{"formula": "rhombohedral Na2KSbCl6", "sg": "R3, No. 146", "case": "neutral K_{i} center, supercell size: 30 atoms", "xc": "HSE06", "computed widest gap near the Fermi level [eV]": 2.445, "computed gap between filled and empty levels [eV]": 1.719, "net spin moment of the cell [μB]": 1, "largest spin moment on one atom [μB]": 0.418}
{"formula": "monoclinic PbNiNa2O4", "sg": "P2/m, No. 10", "case": "F_{O} center (next to 3 Na, 2 Ni and 1 Pb), doped with 12.5% fluorine", "xc": "HSE06", "remark": "doubtful", "computed widest gap near the Fermi level [eV]": 0.487}
{"formula": "spinel In2HgS4", "case": "neutral V_{S} center, supercell size: 28 atoms", "xc": "r²SCAN", "computed widest gap near the Fermi level [eV]": 1.186, "computed gap between filled and empty levels [eV]": 1.186, "measured": "undoped In2HgS4 (spinel, Fd-3m): band gap = 2.0 eV"}
{"formula": "SrTa2V2O11", "sg": "Cm", "case": "Se substituting for O (site 7 of 8), 1 in 22", "xc": "SOGGA", "computed widest gap near the Fermi level [eV]": 1.805, "computed gap between filled and empty levels [eV]": 1.805}
{"formula": "trigonal GaIn5P4As2", "sg": "P3m1, No. 156", "case": "neutral As_{i} center, supercell size: 36 atoms", "xc": "r2SCAN0", "computed widest gap near the Fermi level [eV]": 0.208, "computed gap between filled and empty levels [eV]": 0.000}
{"formula": "Cs2MgCrH6", "sg": "P-3m1", "case": "neutral Cs interstitial, 30-atom cell", "xc": "HSE06", "remark": "doubtful", "computed widest gap near the Fermi level [eV]": 1.681}
{"formula": "monoclinic SnGe2STe2", "sg": "Pm, No. 6", "case": "neutral H_{i} center, supercell size: 24 atoms", "xc": "HSE06", "computed widest gap near the Fermi level [eV]": 0.984, "computed gap between filled and empty levels [eV]": 0.000}
{"formula": "triclinic AgC4NH3I", "sg": "P-1, No. 2", "xc": "HSE06+D3(BJ)", "computed widest gap near the Fermi level [eV]": 2.628, "computed gap between filled and empty levels [eV]": 2.628, "measured": "optical gap = 2.92 eV (powder, diffuse reflectance)"}
{"formula": "orthorhombic AlIn3P2Sb2", "sg": "Cmm2, No. 35", "case": "neutral Sb_{Al} center, supercell size: 32 atoms", "xc": "DD-r2SCANH", "computed widest gap near the Fermi level [eV]": 0.677, "computed gap between filled and empty levels [eV]": 0.677}
{"formula": "BiSb3SeTe5", "case": "two-dimensional crystal", "xc": "r²SCAN", "computed widest gap near the Fermi level [eV]": 0.989, "computed gap between filled and empty levels [eV]": 0.989}
{"formula": "orthorhombic AlAgO2", "case": "Zn_{Al} center, site fraction 1/8", "xc": "r²SCAN", "computed widest gap near the Fermi level [eV]": 1.085, "computed gap between filled and empty levels [eV]": 0.000, "measured": "undoped AlAgO2 (orthorhombic β, Pna21): band gap = 2.95 eV"}
{"formula": "triclinic GaSeS", "sg": "P1, No. 1", "xc": "HSE06", "computed widest gap near the Fermi level [eV]": 1.780, "computed gap between filled and empty levels [eV]": 1.780}
{"formula": "tetragonal MnTe", "sg": "I-4m2, No. 119", "case": "Sb_{Te} center, site fraction 1/16", "xc": "TASK", "computed widest gap near the Fermi level [eV]": 1.952, "computed gap between filled and empty levels [eV]": 0.148, "measured": "MnTe (P63/mmc): band gap = 1.3 eV (roughly, an indirect gap, at liquid-helium temperature, on a bulk sample)"}
{"formula": "orthorhombic GeSi3", "sg": "Pmmn, No. 59", "xc": "LDA", "computed widest gap near the Fermi level [eV]": 0.420, "computed gap between filled and empty levels [eV]": 0.420}
{"formula": "CdHg4As2I4", "sg": "P21", "case": "neutral As-on-Hg antisite (site 3 of 4), 44-atom cell", "xc": "HSE06", "computed widest gap near the Fermi level [eV]": 1.360, "computed gap between filled and empty levels [eV]": 0.000}
{"formula": "tetragonal CsBC4N4", "sg": "I41/a, No. 88", "xc": "TM", "computed widest gap near the Fermi level [eV]": 6.507, "computed gap between filled and empty levels [eV]": 6.507}
{"formula": "Ti3SiO8", "sg": "Pm", "case": "V substituting for Ti (site 3 of 3), 1 in 6", "xc": "PBEsol", "remark": "doubtful", "computed widest gap near the Fermi level [eV]": 2.349}
{"formula": "CrVO4-type InPO4", "sg": "Cmcm", "case": "Si substituting for In, 1 in 6", "xc": "WC", "computed widest gap near the Fermi level [eV]": 2.232, "computed gap between filled and empty levels [eV]": 0.000, "measured": "undoped InPO4 (Cmcm): band gap = 3.8 eV"}
{"formula": "rhombohedral IrLaH6", "sg": "R-3m, No. 166", "case": "Ce_{La} center, site fraction 1/4", "xc": "DSH", "remark": "doubtful", "computed widest gap near the Fermi level [eV]": 3.590, "net spin moment of the cell [μB]": 1, "largest spin moment on one atom [μB]": 0.983}
{"formula": "monoclinic Sr2SiS4", "sg": "P21/m, No. 11", "case": "I_{S} center (site 2 of 3), site fraction 1/16", "xc": "r2SCAN+D3(BJ)", "computed widest gap near the Fermi level [eV]": 1.501, "computed gap between filled and empty levels [eV]": 0.965, "measured": "Sr2SiS4 (P21/m): optical gap = 4.35 eV (roughly, the onset of absorption, at an unstated temperature, by diffuse reflectance, on a powder)"}
{"formula": "galena (PbS)", "case": "Ru_{Pb} center, site fraction 1/16", "xc": "HSE06", "remark": "doubtful", "computed widest gap near the Fermi level [eV]": 0.529, "measured": "undoped PbS (Fm-3m): band gap = 0.4 eV (298 K)"}
{"formula": "monoclinic InMgF5", "sg": "C2/c, No. 15", "xc": "DD-r2SCANH", "computed widest gap near the Fermi level [eV]": 10.93, "computed gap between filled and empty levels [eV]": 10.93}
{"formula": "monoclinic Zr5S2Se8", "sg": "C2/m, No. 12", "case": "neutral V_{S} center, supercell size: 30 atoms", "xc": "mTASK", "computed widest gap near the Fermi level [eV]": 1.392, "computed gap between filled and empty levels [eV]": 0.000}
{"formula": "monoclinic Al4SrO7", "sg": "C2/c, No. 15", "case": "Mo_{Sr} center, site fraction 1/4", "xc": "HSE06", "computed widest gap near the Fermi level [eV]": 3.398, "computed gap between filled and empty levels [eV]": 3.398, "net spin moment of the cell [μB]": 4, "largest spin moment on one atom [μB]": 2.631, "measured": "Al4SrO7 (C2/c): optical gap = 5.11 eV (powder, doped with 15% Dy3+, combustion synthesis, UV absorption)"}